Computed values

At the GFN1-xTB (tight binding) level, 2H-tungsten disulfide in P6_3/mmc (shear strain of +2.25% between the [0001] and [1-100] directions) (remark: doubtful: it relaxed to a cell whose proportions differ from the given one's by over 8%) shows a calculated smallest direct gap of 2.150 eV. When unstrained WS2 (P63/mmc) is measured, the smallest direct gap is 1.97 eV (spectroscopic ellipsometry). At the HISS level, orthorhombic Si2CN4 in Aea2 (+2.4% strain along [100], no Poisson relaxation) shows a calculated smallest direct gap of 6.678 eV, an energy relative to the unstrained cell of 5.142 meV/atom and a uniaxial stress, positive in tension of 5.297 GPa. At the DFT-LDA level, monoclinic Ag2CdGeTe2Se2 in C2 (remark: doubtful: the gap is so narrow that the bands may be crossed or inverted) shows a calculated smallest direct gap of 0.035 eV. According to GGA-PBEsol, tetragonal Cs2TeCl2Br4 in I4/mmm has a calculated smallest direct gap of 2.341 eV. At the HSEsol level, tetragonal Ti3Pt3Ge2Pb in I-4m2 shows a calculated smallest direct gap of 1.450 eV. At the B3LYP level, Mg3Sb2 in P-3m1 shows a calculated smallest direct gap of 2.255 eV. According to M06, rhombohedral CdIn2GeO6 in R-3 has a calculated smallest direct gap of 3.177 eV. At the HSE level, tetragonal Cd4HgSeTe4 in I-4 shows a calculated smallest direct gap of 1.136 eV. According to TASK, rhombohedral Mg2AsH in R-3m has a calculated smallest direct gap of 1.553 eV. According to HSE, 2H-silicon carbide (shear strain of +2.25% between the [11-20] and [1-100] directions) has a calculated smallest direct gap of 4.970 eV. Experiment gives unstrained SiC (cubic, F-43m) a smallest direct gap of 6.0 eV (300 K). At the WC level, trigonal GaAl2Sb3 in P3m1 (at p = 2 GPa) shows a calculated smallest direct gap of 0.567 eV. According to HSE12s, rhombohedral potassium sodium niobate in R3m has a calculated smallest direct gap of 3.906 eV. At the r²SCAN level, cubic Au3NbTe4 in P-43m (-3% equibiaxial strain in (110), other strain components zero) shows a calculated smallest direct gap of 1.345 eV. At the Hartree-Fock level, monoclinic In3AlN3P in Cm shows a calculated smallest direct gap of 7.161 eV. At the PBE0 level, double perovskite Ba2ScNbO6 (at p = 4 GPa) shows a calculated smallest direct gap of 5.014 eV. At the GW (G₀W₀@HSE06) level, tetragonal CuInSnTe4 in I-4 shows a calculated smallest direct gap of 1.390 eV. At the HSE level, orthorhombic Mg3ZnO4 in Pmmm (-3% [010] uniaxial strain) shows a calculated smallest direct gap of 5.582 eV. According to HSE, orthorhombic ScGa2AlN4 in Amm2 (+1.5% strain along [100], no Poisson relaxation) has a calculated smallest direct gap of 3.816 eV. At the r²SCAN level, cubic Na2AuBr in Fm-3m shows a calculated smallest direct gap of 1.604 eV. At the evGW0@r2SCAN level, 4H-tin disulfide in P6_3mc (under biaxial strain of +4.5% in the (0001) plane) shows a calculated smallest direct gap of 1.898 eV. When unstrained SnS2 (CdI2 type (C6), P-3m1) is measured, the smallest direct gap is 2.88 eV (direct transition, optical absorption). At the TASK level, trigonal Tl2ZrF6 in P-3m1 (under biaxial strain of +1% in the (0001) plane) shows a calculated smallest direct gap of 7.269 eV. According to TASK, rhombohedral BeZn4Se5 in R3m has a calculated smallest direct gap of 3.192 eV. According to Hartree-Fock, trigonal BaCu2GeS4 in P3_121 (at p = 1 GPa) has a calculated smallest direct gap of 9.412 eV. As measured, BaCu2GeS4 (P3121) at ambient pressure has a band gap of 2.49 eV (UV-vis diffuse reflectance). According to r²SCAN, AlGeO3 in P-31m (at 5 GPa) has a calculated smallest direct gap of 4.407 eV. At the HSE06@PBE level, half-Heusler lithium zinc nitride (-0.5% [111] uniaxial strain) shows a calculated smallest direct gap of 1.931 eV. Measurements on unstrained LiZnN (F-43m) find a band gap of 1.98 eV (photoacoustic spectroscopy). At the HSE level, tetragonal RbNaMgSe2 in I-4m2 shows a calculated smallest direct gap of 3.089 eV. At the B3PW91 level, hexagonal YFCl2 in P6_3/mmc shows a calculated smallest direct gap of 6.257 eV. At the TPSSh level, monoclinic CaGeP2O8 in C2/m (using the CaSnP2O8 cell parameters) shows a calculated smallest direct gap of 5.162 eV. According to r2SCAN50, LiTiNO in P-6m2 (on the lattice of LiHfNO) has a calculated smallest direct gap of 4.184 eV. At the r2SCANh level, orthorhombic antimony trifluoride in Cmcm shows a calculated smallest direct gap of 5.050 eV. At the r2SCAN0 level, tetragonal Al2S2Te in I4_1md (using the Ga2S2Te cell parameters) shows a calculated smallest direct gap of 4.686 eV. According to PBE0+SOC, rhombohedral Zn2ZrTiO6 in R3 has a calculated smallest direct gap of 5.788 eV, a shear modulus (Hill average) of 82.23 GPa, a Young's modulus (Hill average) of 217.0 GPa, an elastic constant C11 of 335.6 GPa, an elastic constant C12 of 166.9 GPa and an elastic constant C13 of 131.5 GPa.